When Ba2CaAl2As4 in C2/m is calculated with hybrid DFT (HSE06), the calculated minimum direct band gap is 0.928 eV.

When Fe6Ni3Si2Ge in Imm2 is calculated with DFT (r2SCAN), the net spin moment is 1.4 Bohr magnetons per atom.

When Hf2GaC in P63/mmc is calculated with hybrid DFT (HSE06) (remark: without LO-TO splitting), the highest-frequency Γ mode without LO–TO splitting is 615 cm^-1.

When ZrSn2S5Se in P3m1 is calculated with DFT-LDA, the average volume per atom is 22 Å^3/atom.

We ran hybrid DFT (HSE06) on LaYTl2S4 in P2/m (+1.6% biaxial strain parallel to (001)) and found that its calculated minimum direct band gap is 2.645 eV.

When InGa5Te3Se3 in Cm (+2% [010] uniaxial strain) is calculated with r2SCAN+D3(BJ), the distance from indium to the furthest atom in its first coordination sphere is 2.825 Å and the strain averaged over the two transverse directions is -0.598 %.

When Hf3WO8 in Immm is calculated with HSE12 (remark: doubtful), the calculated minimum direct band gap is 1.446 eV.

We ran rVV10 on Hf2ZrS3Se3 in P3m1 (at 1 GPa) and found that its average volume per atom is 24 Å^3/atom.

When Ba3SrSn2Te6 in Cm is calculated with DFT (PBEsol), the mean Ba–neighbor distance (6 nearest neighbors) is 3.430 Å and the mean Sr–neighbor distance (6 nearest neighbors) is 3.325 Å.

When Pb5SnS6 in P-3m1 is calculated with PET-MAD-S 1.6 (machine-learned potential), the average volume per atom is 26 Å^3/atom.

When pyrite-type PtP2 is calculated with DFT (PBEsol), the average volume per atom is 15 Å^3/atom. Experimentally, it has a volume of 15.40 Å³/atom (diffraction).

We ran MACE-MPA-0 (machine-learned potential) on W3Ta in Pm-3n and found that its average volume per atom is 17 Å^3/atom.

When TiNbMn2 in P4/mmm is calculated with DFT (PBEsol), the net spin moment is 0.1 Bohr magnetons per atom.

When gamma′-Ni3Al in Pm-3m (-1% [001] uniaxial strain) is calculated with EAM (force field), the softest optical mode frequency at q = 0 (negative if unstable) is 215.2 cm^-1.

When Hg6SSe2Te3 in Pm is calculated with DFT (r2SCAN), the average volume per atom is 32 Å^3/atom.

We ran DFT (PBEsol) on Cu3BiSe4 in C2/m and found that its average DOS within approximately ±0.2 eV of the Fermi level is 0.404 states/eV per atom.

We ran GW (G₀W₀@HSE06) on YSc6InN8 in Cmmm and found that its calculated minimum direct band gap is 1.589 eV.

When GeHfO3 in R3m is calculated with DFT (r2SCAN) (remark: without LO-TO splitting), the highest-frequency Γ mode without LO–TO splitting is 662 cm^-1.

We ran hybrid DFT (HSE06) on Mo6N in P-31m and found that its calculated band-gap energy is 0.0 eV.

We ran DFT (r2SCAN) on Li2PbBr4 in C2/m and found that its directionally averaged hole effective mass (harmonic mean) is 1.063 m₀.

When LiTiRhSi in F-43m is calculated with DFT (r2SCAN), the effective mass of electrons is 0.72 m₀.

When GaSn3C3N in Pm is calculated with SevenNet-0 (machine-learned potential), the E_f is 0.5 eV/atom.

When GaAlNAs in Cc is calculated with hybrid DFT (HSE06), the E_f is -0.6 eV/atom.

We ran DFT (r2SCAN) on ε-Ti2N in P42/mnm ((110) plane strained biaxially by -3%, remaining dimensions unchanged) and found that its average DOS within approximately ±0.2 eV of the Fermi level is 0.426 states/eV per atom, its total energy per atom referenced to zero strain is 41.60 meV per atom and its half-trace of the in-plane stress tensor (compression negative) is -19.46 GPa.